First-principles data

2H-gallium phosphide | GLLB-SC | calculated VBM–CBM gap 2.27 eV; vs experiment: GaP (P63mc): band gap = 2.19 eV (nanostructure, film, 10 K, photoluminescence excitation)
In$_{2}$HfSiO$_{7}$ in #8 | HSEsol | calculated VBM–CBM gap 4.33 eV
CaF$_{2}$ (calcium fluoride) in #225, (111) slab, 9.6 Å film | LDA | calculated VBM–CBM gap 6.52 eV; vs experiment: bulk CaF2 (Fm-3m): band gap = 11.8 eV
PdAu (100) surface in #129, 5.7 Å film | PBE | calculated VBM–CBM gap 0.00 eV
Ru$_{2}$ZnGe (110) surface in #123, 4.2 Å film | PBEsol | calculated VBM–CBM gap 0.00 eV
GaAlWO$_{6}$ (100) surface in #113, 6.9 Å film | PBE | calculated VBM–CBM gap 1.99 eV
bct indium (001) surface, 9.2 Å film | PBE+rVV10L | calculated VBM–CBM gap 0.00 eV; vs experiment: bulk In (I4/mmm): band gap = 0 eV (a metal, no gap)
HfCoNiSi2 in I-4m2 | LDA | calculated VBM–CBM gap 0.00 eV
SiGe$_{2}$N$_{4}$ in #11 | PBE0@PBE | calculated VBM–CBM gap 5.20 eV
HfZrS$_{4}$ in #11 | vdW-DF | calculated VBM–CBM gap 0.77 eV
beta-silicon nitride (0001) surface in #176, 4.4 Å film | GLLB-SC | calculated VBM–CBM gap 3.37 eV; vs experiment: bulk Si3N4 (amorphous): band gap = 5.0 eV (approximate value)
GaBP$_{2}$ (11-20) surface in #160, 3.5 Å film | optB88-vdW | calculated VBM–CBM gap 1.60 eV
Ca3Au3PSb2 in P-6 | WC | calculated VBM–CBM gap 0.00 eV
HfSiO$_{4}$ (hafnium silicate) in #65, (010) slab, 9.8 Å film | HSE06@PBE | calculated VBM–CBM gap 3.01 eV; vs experiment: bulk HfSiO4 (amorphous): band gap = 6.0 eV
α-quartz silica (0001) surface in #154, 9.1 Å film | HSE06@PBE | calculated VBM–CBM gap 5.65 eV; vs experiment: bulk SiO2 (quartz, P3121): band gap = 9.0 eV (approximate)
InAlPAs (11-20) surface in #160, 8.2 Å film | PBEsol | calculated VBM–CBM gap 1.31 eV